G-phase Mg6Ni16Ge7: theory against experiment

Lattice constant a. Calculations give 11.53 Å with PBE. In the lab it is 11.532 Å (Debye-Scherrer powder X-ray diffraction).